Formula & Symmetry & System & lab value & Theory & Remark & Result \\
\hline
β-silicon nitride & - & -1.6% isotropic strain within the (10$\bar{1}$0) plane & unstrained Si3N4 (P63/m): density 3.25 g/cm³ (ceramic, 298 K, hot-pressed commercial grade, NC 132); unstrained Si3N4 (β (hP14), P63/m): a = 7.608, c = 2.911 Å & DFT-PBEsol & - & lattice constant c 2.864 Å; density 3.245 g/cm³; mean distance to the nearest neighbour 1.724 Å; shortest distance from Si to its first shell of neighbours 1.722 Å; longest distance from Si to its first shell of neighbours 1.740 Å; strain normal to the (10-10) plane 1.189 % \\
IPZn$_{2}$ & P3m1 & - & - & PBE+D3(BJ) & - & volume 25 Å³/atom \\
Ge$_{3}$Si & P6$_{3}$mc & -0.8% isotropic strain within the (0001) plane & - & Tersoff (force field) & - & volume 22 Å³/atom \\
ZrO2 & P42/nmc & +1.5% uniaxial strain along [110], other dimensions held & ZrO2 (tetragonal, P42/nmc): smallest direct gap 5.87 eV (film, nanostructure, 5 nm layers in Al2O3 nanolaminate, Al2O3 absorption subtracted, optical transmission and reflection) & DFT-PBE & - & theoretical smallest direct gap 4.041 eV \\
CSeSnSr & R3m & P = 2 GPa & - & DFT (r2SCAN) & - & volume 27 Å³/atom \\
O$_{6}$Pb$_{2}$SnTi & I4mm & - & - & SCAN & doubtful: it includes the strain energy of another functional's geometry & energy of formation -2.1 eV/atom \\
IrNiSi$_{2}$V$_{2}$ & R3m & with the lattice vectors of V$_{2}$CoNiSi$_{2}$ & - & DFT-PBEsol & - & density of states within about 0.2 eV of the Fermi level 0.830 states/eV per atom; spin polarisation near the Fermi level 58.68 %; largest spin moment on one atom 0.536 μB \\
O$_{6}$SnSr$_{2}$Zr & I4/m & - & - & DFT-PBEsol & - & energy of formation -2.9 eV/atom \\
delta-titanium nitride & - & - & - & DFT (r2SCAN) & - & density of states within about 0.2 eV of the Fermi level 0.413 states/eV per atom; mean Fermi velocity 7.238 10⁵ m/s \\
AsN$_{2}$Zr$_{2}$ & I4/mmm & P = 2 GPa & - & LAK & - & volume 17 Å³/atom \\
Ga$_{4}$Te$_{2}$SeS & P3m1, #156 & - & - & GW (G0W0@PBEsol) & - & theoretical smallest direct gap 0.434 eV \\
BC$_{2}$N & Pmm2 & -2.25% isotropic strain within the (100) plane & - & DFT-PBE & - & energy relative to the unstrained cell 20.10 meV/atom; mean in-plane stress, positive in tension -24.62 GPa \\
FeNi$_{3}$ & C2/m & +0.5% isotropic strain within the (001) plane & unstrained FeNi3 (Pm-3m): volume 11.14 Å³/atom (diffraction) & MACE-MPA-0 (machine-learned potential) & - & volume 11 Å³/atom \\
Pt3Al & Pm-3m & on the lattice of Pt3Ga & - & DFT-PBE & - & mean distance to the nearest neighbour 2.787 Å; mean distance from the Al site to its 12 nearest neighbours 2.787 Å \\
zincblende gallium nitride & - & P = 3 GPa & GaN (P63mc) at ambient pressure: volume 11.52 Å³/atom (diffraction) & PET-OMat-S (machine-learned potential) & - & volume 12 Å³/atom \\
V2Ni & Fm-3m & at 3 GPa & - & PET-OMat-S (machine-learned potential) & - & lowest optical phonon at the zone centre (negative if imaginary) 226.9 cm⁻¹ \\